Computed values

TaNbRu2 in P4/mmm
functional: PET-OMat-S (machine-learned potential)
polycrystalline shear modulus in the Voigt-Reuss-Hill approximation: 74.95 GPa
Hill-averaged Young's modulus: 202.4 GPa
stiffness matrix element C11: 355.4 GPa
stiffness matrix element C12: 148.8 GPa
stiffness matrix element C13: 177.4 GPa
stiffness matrix element C33: 310.8 GPa

OsFeNi₂B₄ in Pm, #6
functional: PBEsol
remark: doubtful: it includes the strain energy of another functional's geometry
excess enthalpy over a mechanical mixture of Pm OsFe₃B₄ and Pm OsNi₃B₄: -9.692 meV/atom

WTi₃Si₃Ge in Pm, #6
functional: r2SCAN
average DOS within approximately ±0.4 eV of the Fermi level: 0.505 states/eV per atom

AlCu in Pmmn, #59, (001) surface, 5.2 Å film
functional: PBE
E_vac − E_F: 3.77 eV

CdCoTe₂ in R3m, #160
functional: PBEsol
remark: not the ground state; doubtful
mean nearest-neighbor separation: 2.567 angstrom
separation of the closest pair of atoms: 2.483 angstrom

AlB2-type tantalum diboride in P6/mmm, #191
functional: rSCAN
average DOS within approximately ±0.2 eV of the Fermi level: 0.312 states/eV per atom
average electron speed at the Fermi level: 9.190 10⁵ m/s

Ni₃Sn₄ in C2/m, #12
functional: PBE
average DOS within approximately ±0.2 eV of the Fermi level: 0.382 states/eV per atom

InGaSSe in R3m, sheet, 4 layers
functional: PBE+D3(BJ)
computed minimum direct band gap: 0.887 eV

beryllium aluminate in P2₁/m, #11
functional: PBE
average distance between Al and its 4 nearest neighbours: 1.778 angstrom

HfZrTiN3 in P3m1, neutral C interstitial, 24-atom cell, from the pure elements
functional: PBEsol
defect formation enthalpy ΔH_f: 4.10 eV

Si₈GeC₇ in Pm, #6
functional: PET-MAD-S 1.6 (machine-learned potential)
volume per atom: 11.8 Å³ per atom

Ga₃Sb₂P in Imm2, #44, (010) surface, 18.7 Å film
functional: HSE06@PBE
computed energy gap: 0.82 eV

Nb₅W₃C₈ in I4/mmm, #139
functional: PET-OMat-S (machine-learned potential)
Θ_D (elastic): 577.9 K

2H-niobium diselenide, point defect Oᵢ×, 24-atom cell
functional: GFN1-xTB (tight binding)
remark: doubtful: it relaxed to a cell whose proportions differ from the given one's by over 8%
average DOS within approximately ±0.4 eV of the Fermi level: 0.773 states/eV per atom

beta-germanium nitride
functional: r2SCAN
lattice parameter a: 8.044 angstrom
c-axis length: 3.080 angstrom
theoretical density: 5.271 g cm⁻³
mean nearest-neighbor separation: 1.834 angstrom
average distance between Ge and its 4 nearest neighbours: 1.837 angstrom
measured: a = 8.032 Å (powder diffraction); Ge3N4 (phase not stated): density 5.25 g/cm³ (300 K)

Si₄GeC₂Sn in Pm, #6
functional: PET-MAD-S 1.6 (machine-learned potential)
remark: doubtful: the cell and its end members may not have kept one structure
excess enthalpy over a mechanical mixture of Pm Si₄Ge₃Sn and Pm Si₄C₃Sn: -62.55 meV/atom